1. α-SrSiO3 in C2/c, (001) plane strained biaxially by +2.4%: DFT-PBEsol (remark: without LO-TO splitting) top zone-centre optical mode 1114 cm^-1
2. tetragonal Ba2Pd in I4/mmm: DFT-HSE06 (remark: without LO-TO splitting) top zone-centre optical mode 98 cm^-1
3. tetragonal HfCuSi2 in P4/nmm, (001) plane strained biaxially by +1.2%: DFT-PBEsol (remark: without LO-TO splitting) top zone-centre optical mode 355 cm^-1
4. hexagonal LiBaAs in P63/mmc: DFT-PBEsol (remark: without LO-TO splitting) top zone-centre optical mode 343 cm^-1
5. Bi2Te3-type In2Te3, +2.4% [0001] uniaxial strain: DFT (LDA) (remark: without LO-TO splitting) top zone-centre optical mode 148 cm^-1
6. orthorhombic HfTaTi2N4 in Pmm2: DFT-PBEsol (remark: without LO-TO splitting) top zone-centre optical mode 697 cm^-1
7. YTiIrZn in F-43m: DFT-HSE06 (remark: without LO-TO splitting) top zone-centre optical mode 220 cm^-1
8. rhombohedral CoPtF6 in R-3, P = 3 GPa: DFT-r2SCAN (remark: without LO-TO splitting) top zone-centre optical mode 572 cm^-1
9. rhombohedral InAl4AsSb4 in R3m: DFT-r2SCAN (remark: without LO-TO splitting) top zone-centre optical mode 354 cm^-1
10. cubic ScAgZn2 in Fm-3m: DFT (LDA) (remark: without LO-TO splitting) top zone-centre optical mode 257 cm^-1
11. tetragonal LaIrAs in I41md, +2% (100) biaxial strain, out-of-plane dimension fixed: PET-MAD-S 1.6 (machine-learned potential) (remark: without LO-TO splitting) top zone-centre optical mode 212 cm^-1
12. rhombohedral In4GaPAs4 in R3m, +4.5% (0001) biaxial strain, out-of-plane dimension fixed: DFT-r2SCAN (remark: without LO-TO splitting) top zone-centre optical mode 324 cm^-1
13. trigonal ZrAs2O6F2 in P-3m1, lattice fixed to that of ZrP2O6F2: rVV10 (remark: without LO-TO splitting) top zone-centre optical mode 1019 cm^-1
14. trigonal InGa3P3Sb in P3m1: PET-OMat-S (machine-learned potential) (remark: without LO-TO splitting) top zone-centre optical mode 348 cm^-1
15. orthorhombic MgS in Pmmn: DFT-PBEsol (remark: without LO-TO splitting) top zone-centre optical mode 419 cm^-1; vs measured: MgS (Fm-3m): highest zone-centre phonon = 240 cm⁻¹ (infrared spectroscopy)
16. tetragonal CaLa2AlO in P4/mmm: DFT-HSE06 (remark: without LO-TO splitting) top zone-centre optical mode 327 cm^-1